First-principles data

| compound | space group | expt. | functional | zero-frequency birefringence at the independent-particle level | index of refraction n(λ → ∞) at the independent-particle level |
|---|---|---|---|---|---|
| trigonal In₂HfBr₆ | P3̄, trigonal | - | r2SCAN+rVV10 with independent particles and HSE06's gap, at long wavelengths | 0.082 | 2.19 |
| chalcopyrite CdGeP2 | I-42d | size of the birefringence 0.0551 (at 850 nm, optically positive, prism), refractive index 3.15 (chalcopyrite, at 10600 nm) | r2SCAN with independent particles and r2SCAN's gap, at long wavelengths | 0.017 | 3.34 |
| orthorhombic CaMgSi | Pnma, orthorhombic | - | r2SCAN with independent particles and r2SCAN's gap, at long wavelengths | 0.214 | 4.06 |
| K3Cu3Sb2 | R-3m | - | r2SCAN+rVV10 with independent particles and HSE06's gap, at long wavelengths | 0.049 | 2.82 |
| orthorhombic MgTe₂O₅ | Pbcn, orthorhombic | - | r2SCAN with independent particles and HSE06's gap, at long wavelengths | 0.073 | 2.05 |
| monoclinic SnWO₄ | C2/c, monoclinic | - | r2SCAN+rVV10 with independent particles and HSE06's gap, at long wavelengths | 0.172 | 2.34 |
| tetragonal LiCaP | P4/nmm, tetragonal | - | r2SCAN+rVV10 with independent particles and HSE06's gap, at long wavelengths | 0.002 | 2.68 |
| CsIn3 | I-4m2 | - | r2SCAN with independent particles and r2SCAN's gap, at long wavelengths | 1.373 | 6.08 |
| hexagonal C₃N₄ | P6̄m2, hexagonal | - | r2SCAN+rVV10 with independent particles and HSE06's gap, at long wavelengths | 0.690 | 2.03 |
| rhombohedral Ba₂HfSbO₆ | R3m, rhombohedral | - | r2SCAN with independent particles and HSE06's gap, at long wavelengths | 0.021 | 2.12 |
| tetragonal LiTaMoO₆ | P4̄2₁m, tetragonal | - | r2SCAN with independent particles and G0W0's gap, at long wavelengths | 0.068 | 2.20 |
| Ca2AgPCl2 | P63/mmc | - | r2SCAN+rVV10 with independent particles and HSE06's gap, at long wavelengths | 0.392 | 2.38 |
| monoclinic CsCuCdI₆ | P2, monoclinic | - | r2SCAN+rVV10 with independent particles and HSE06's gap, at long wavelengths | 1.392 | 2.49 |
| triclinic In₂Sn₁₇ | P1, triclinic | - | r2SCAN+rVV10 with independent particles and HSE06's gap, at long wavelengths | 0.518 | 4.39 |
| double perovskite LiSr₂ReO₆ | Fm3̄m, cubic | - | r2SCAN with independent particles and HSE06's gap, at long wavelengths | 0.000 | 2.23 |
| wurtz-stannite Cu₂ZnSiS₄ | - | - | r2SCAN with independent particles and HSE06's gap, at long wavelengths | 0.074 | 2.49 |
| tetragonal LiCaTeI | P4/mmm, tetragonal | - | r2SCAN+rVV10 with independent particles and HSE06's gap, at long wavelengths | 0.058 | 2.21 |
| orthorhombic K₃NbSe₄ | Pnma, orthorhombic | - | r2SCAN+rVV10 with independent particles and HSE06's gap, at long wavelengths | 0.046 | 2.22 |
| tetragonal Cs₃In₄Ga₅ | I4̄m2, tetragonal | - | r2SCAN with independent particles and r2SCAN's gap, at long wavelengths | 0.457 | 5.30 |
| hexagonal Zn₄InGaO₇ | P6₃/mmc, hexagonal | - | r2SCAN+rVV10 with independent particles and HSE06's gap, at long wavelengths | 0.004 | 1.92 |
| trigonal K₂SeF₆ | P3̄m1, trigonal | - | r2SCAN with independent particles and HSE06's gap, at long wavelengths | 0.027 | 1.63 |
| trigonal HgCd₂Br₆ | P3̄1m, trigonal | - | r2SCAN+rVV10 with independent particles and HSE06's gap, at long wavelengths | 0.030 | 2.07 |
| RbGeBr3 | R3m | - | r2SCAN+rVV10 with independent particles and HSE06's gap, at long wavelengths | 0.002 | 2.35 |
| monoclinic Sn₂P₂Se₆ | P2₁/c, monoclinic | - | r2SCAN+rVV10 with independent particles and HSE06's gap, at long wavelengths | 0.082 | 3.15 |